Computed values

When monoclinic GaAl3Nb2Sc2Sb4 (Cm) is calculated with DFT (PBE) (remark: doubtful: it includes the strain energy of another functional's geometry), the E_form is -0.24 eV/atom. When the orthorhombic NiTiSi(100) surface (6.1 Å film) is calculated with DFT (PBEsol), the surface energy is 2.90 J/m2. We ran DFT (PBEsol) on a neutral Co vacancy in Ta2CoNiSi2 (R3m) (24-atom cell, from the pure elements) and found that its defect formation energy is 0.97 eV. We ran SevenNet-0+D3(BJ) (machine-learned potential) on the (110) facet of thortveitite (scandium pyrosilicate) (5.1 Å film) and found that its surface energy is 1.22 J/m2. We ran r2SCAN meta-GGA on a sheet of HfTiS2Se2 (P2/m) (1 layer) (remark: doubtful: it includes the strain energy of another functional's geometry) and found that its E_form is -1.50 eV/atom. When cubic intermetallic Ta3Ag (Pm-3n) is calculated with DFT (PBEsol), the lattice parameter a is 5.181 angstrom. We ran optB88-vdW on a sheet of NbMo3O8 (remark: doubtful: the cell and its end members may not have kept one structure) and found that its mixing enthalpy ΔH_mix with respect to MoO2 and NbO2 in the same 2D structure is -13.24 meV per atom. We ran r²SCAN+D3(BJ) on alpha-calcium metal and found that its mean atomic volume is 42.2 A^3/atom. Experimentally, it has a volume of 43.63 Å³/atom (299 K, diffraction). We ran PET-OMat-S (machine-learned potential) on the (100) surface of MnFeGe4 (I422) (8.8 Å film) and found that its surface energy is 1.27 J/m2. We ran r2SCAN meta-GGA on Mo replacing Ti in Ti2CGe MAX phase (1 in 16) (remark: doubtful: it includes the strain energy of another functional's geometry) and found that its ΔE_sub is 1.30 eV. We ran DFT (PBE) on the (110) surface of rock-salt HfC (Fm-3m) (9.7 Å film) (remark: doubtful: it includes the strain energy of another functional's geometry) and found that its surface energy is 3.85 J/m2. Experiment gives HfC (phase not stated) a mean surface energy of 1.825 J/m² (1773 K, multiphase equilibrium). We ran DFT (PBE) on Si replacing Al (5-fold site) in tetragonal intermetallic BaAl4 (I4/mmm) (under +1.5% of biaxial strain in the (001) plane, 1 in 20) and found that its density of states within about 0.4 eV of the Fermi energy is 0.311 states/eV per atom.